DFT results

1. Bi2 O6 Sr1 Ti1 [R3], at a pressure of 12 GPa: r²SCAN volume per atom 13.3 Å³/atom
2. C14H10Br2 [P21/c], at a pressure of 1 GPa: MACE-MPA-0+D3(BJ) (machine-learned potential) (remark: doubtful: it relaxed to a cell whose proportions differ from the given one's by over 8%) volume per atom 11.0 Å³/atom; vs lab value: C14H10Br2 (P21/c) at ambient pressure: volume = 11.83 Å³/atom (293 K, diffraction)
3. Hf1 Pt2 S2 Se4 [P3m1], at a pressure of 1 GPa: rev-vdW-DF2 volume per atom 21.0 Å³/atom
4. Ag2 Cd1 S2 Se2 Si1 [C2]: PET-OMat-S (machine-learned potential) volume per atom 24.5 Å³/atom
5. In4 Sc1 V2 [I4/mmm], at a pressure of 8 GPa: PBEsol volume per atom 17.9 Å³/atom
6. C1 O2 [Pbcn]: PET-OMAD-S+D3(BJ) (machine-learned potential) volume per atom 15.0 Å³/atom; vs lab value: C1 O2 (Pa-3): volume = 14.82 Å³/atom (150 K, diffraction)
7. Co1 F6 Mn1 [R-3]: r²SCAN volume per atom 11.4 Å³/atom
8. Fe1 Ga1 Hf1 Pd1 [I-4m2]: PBEsol volume per atom 14.7 Å³/atom
9. C2H2N6O4 [P21/c]: SevenNet-0+D3(BJ) (machine-learned potential) (remark: doubtful: it relaxed to a cell whose proportions differ from the given one's by over 8%) volume per atom 11.8 Å³/atom; vs lab value: volume = 11.47 Å³/atom (293 K, diffraction)
10. Hf1 O4 Zr1 [P-4m2], -1.2% biaxial strain parallel to (001): PBEsol volume per atom 10.7 Å³/atom
11. H3 Nb2 Se6 Ta1 [Cm], Cm chemical order, 33% hetero-pairs: rVV10 volume per atom 17.4 Å³/atom
12. γ-MoC [P-6m2], +0.75% biaxial strain in the (0001) plane: r²SCAN volume per atom 10.5 Å³/atom
13. Ga1 Mn1 V2 [Ama2]: PBEsol volume per atom 12.3 Å³/atom
14. Co [P4132], -1.5% biaxial strain in the (110) plane: r²SCAN volume per atom 10.7 Å³/atom; vs lab value: unstrained Co (Fm-3m): volume = 11.13 Å³/atom (291 K, diffraction)
15. alpha-SnO, under uniaxial strain of +2.4% in the [110] direction: r2SCAN+D3(BJ) volume per atom 17.5 Å³/atom; vs lab value: unstrained SnO (P4/nmm): volume = 17.46 Å³/atom (diffraction)
16. Sb2O5 [Cmmm]: r²SCAN volume per atom 13.6 Å³/atom; vs lab value: Sb2O5 (C2/c): volume = 11.37 Å³/atom (diffraction)